Calculated properties

Task: estimate the r2SCAN-L result for LiSc2OsO6 (P21/c) (+1.5% biaxial strain in the (001) plane).
Answer: largest spin moment on one atom 1.979 μB

Q: What does rSCAN give for V<sub>2</sub>MoAl (P4<sub>2</sub>/mmc, No. 131) (-0.5% strain applied along the [110] axis)?
A: The computed band gap is 0.00 eV.

Q: What does GFN1-xTB (tight binding) give for In<sub>2</sub>AsP (Imma, No. 74)?
A: The volume is 19.7 Å³ per atom.

Task: estimate the rVV10 result for Sc<sub>2</sub>CF<sub>2</sub> (P-3m1, No. 164).
Answer: lowest optical phonon at the zone centre (negative if imaginary) 178.6 cm⁻¹

Q: What does PET-OMat-S (machine-learned potential) give for InSH (Pm, No. 6) (remark: doubtful: it includes the strain energy of another functional's geometry)?
A: The formation energy is -0.37 eV per atom.

Q: What does PET-OMat-S (machine-learned potential) give for Ru2CeAs2 (I4/mmm)?
A: The elastic constant C44 is 46.86 GPa, the Poisson's ratio (Hill average) is 0.281, the longitudinal speed of sound in a polycrystal is 4.455 km/s, the transverse speed of sound in a polycrystal is 2.457 km/s and the elastic Debye temperature is 309.2 K.

Task: estimate the SevenNet-l3i5 (machine-learned potential) result for Ca<sub>2</sub>Ir<sub>4</sub>CdSi<sub>3</sub> (P-4m2, No. 115).
Answer: elastic constant C11 183.8 GPa, elastic constant C12 132.4 GPa, elastic constant C13 123.6 GPa, elastic constant C33 174.9 GPa and elastic constant C44 -9.84 GPa

Experimentally, Tl2Te (C2/c) has a volume of 32.68 Å³/atom (293 K, diffraction).
Task: estimate the rMS-RPBEl result for dithallium telluride (P-3m1, No. 164).
Answer: volume 38.6 Å³ per atom

Q: What does r2SCAN give for GaAl<sub>4</sub>Sb<sub>5</sub> (I-4m2, No. 119)?
A: The mean electron effective mass is 0.17 electron masses.

Task: estimate the rMS-RPBEl result for RhAl<sub>2</sub> (Fm-3m, No. 225).
Answer: formation energy -0.68 eV per atom

Q: What does MS-B86bl give for HfZr2TaTe8 (C2/m) (remark: doubtful: it includes the strain energy of another functional's geometry)?
A: The formation energy is -0.72 eV per atom.

Task: estimate the optB88-vdW result for Pt<sub>5</sub>Cu<sub>3</sub> (P4/mmm, No. 123).
Answer: volume 14.5 Å³ per atom

Task: estimate the PBEsol result for Sr<sub>2</sub>SiCN<sub>4</sub> (C2/m, No. 12) (-1.6% equibiaxial strain in (001)).
Answer: lowest optical phonon at the zone centre (negative if imaginary) 98.27 cm⁻¹, mean electronic relative permittivity 3.975 and long-wavelength refractive index (mean over directions) 1.994

Task: estimate the r2SCAN result for TaNb<sub>3</sub>Pt<sub>2</sub>Si<sub>4</sub> (Cm, No. 8).
Answer: density of states within about 0.2 eV of the Fermi level 0.322 states/eV per atom

Q: What does PBEsol give for Y<sub>3</sub>In<sub>2</sub>N<sub>5</sub> (Immm, No. 71) (remark: without LO-TO splitting)?
A: The highest zone-center phonon frequency is 570 cm⁻¹.

Task: estimate the HSE06+D3 result for SnBiSe<sub>3</sub> (R-3, No. 148).
Answer: computed band gap 0.64 eV

Task: estimate the Stillinger-Weber (force field) result for Cd<sub>5</sub>ZnSe<sub>5</sub>Te (P3, No. 143) (remark: without LO-TO splitting).
Answer: highest zone-center phonon frequency 297 cm⁻¹

Task: estimate the PET-MAD-S 1.6 (machine-learned potential) result for Al7Bi3As2Sb2 (R3m).
Answer: elastic constant C44 26.55 GPa, Poisson's ratio (Hill average) 0.266, longitudinal speed of sound in a polycrystal 4.250 km/s, transverse speed of sound in a polycrystal 2.401 km/s and elastic Debye temperature 259.6 K

In experiments on YCrB4 (Pbam), the volume is 9.87 Å³/atom (diffraction).
Q: What does OFR2 give for YCrB4 (Cmmm)?
A: The volume is 9.7 Å³ per atom.

Task: estimate the PBEsol result for Cd<sub>3</sub>S<sub>2</sub>Se (P-4m2, No. 115).
Answer: volume 25.9 Å³ per atom

Q: What does optB86b-vdW give for Ti<sub>6</sub>PdSn (P-3, No. 147) (remark: doubtful: it includes the strain energy of another functional's geometry)?
A: The formation energy is -0.36 eV per atom.

In experiments on Ca2FeO3Cl (P4/nmm), a = 3.839, c = 13.673 Å.
Task: estimate the r2SCAN+D3(BJ) result for Ca<sub>2</sub>FeO<sub>3</sub>Cl (P4/nmm, No. 129).
Answer: lattice constant a 3.825 Å, lattice constant c 13.55 Å, density 3.676 g/cm³ and mean distance to the nearest neighbour 2.176 Å

Task: estimate the rev-vdW-DF2 result for In<sub>2</sub>SeS (R3m, No. 160).
Answer: volume 28.2 Å³ per atom

Task: estimate the PET-OMat-S (machine-learned potential) result for Ti<sub>2</sub>Co<sub>3</sub>Ni<sub>2</sub>Al<sub>3</sub> (P4mm, No. 99) (P = 2 GPa).
Answer: volume 12.3 Å³ per atom

Q: What does optB88-vdW give for MnPt<sub>3</sub>Se<sub>8</sub> (C2/m, No. 12)?
A: The net magnetic moment is 0.25 μB per atom.

Q: What does PBEsol+SOC give for a sheet of MoSn3Se8 (remark: not the ground state)?
A: The density of states within about 0.2 eV of the Fermi level is 0.368 states/eV per atom, the largest spin moment on one atom is 0.610 μB and the largest orbital moment on one atom, in size is 0.013 μB.

Task: estimate the LDA result for MnGe<sub>2</sub> (I4/mmm, No. 139).
Answer: computed band gap 0.00 eV

Q: What does HSE06 give for TaPd<sub>8</sub> (I4/mmm, No. 139)?
A: The elastic constant C33 is 241.3 GPa, the elastic constant C44 is 94.29 GPa, the Poisson's ratio (Hill average) is 0.333, the longitudinal speed of sound in a polycrystal is 4.742 km/s, the transverse speed of sound in a polycrystal is 2.373 km/s and the elastic Debye temperature is 321.3 K.

Task: estimate the WC result for Pd<sub>8</sub>SeS (P-4, No. 81) (+1.6% strain applied along the [100] axis).
Answer: density of states within about 0.2 eV of the Fermi level 0.519 states/eV per atom

Q: What does r2SCAN give for lithium orthotellurate (R-3, No. 148)?
A: The computed smallest direct gap is 4.083 eV.

Q: What does PBEsol give for Cr<sub>3</sub>Co<sub>4</sub>Sn<sub>2</sub> (P-3m1, No. 164) (remark: not the ground state)?
A: The density is 9.123 g/cm³, the mean distance to the nearest neighbour is 2.486 Å, the lattice constant a is 4.128 Å, the lattice constant c is 7.761 Å and the mean distance from the Cr site to its 14 nearest neighbours is 2.710 Å.

Q: What does RPA@r2SCAN give for RuSn<sub>2</sub> (Fm-3m, No. 225)?
A: The formation energy is -0.07 eV per atom.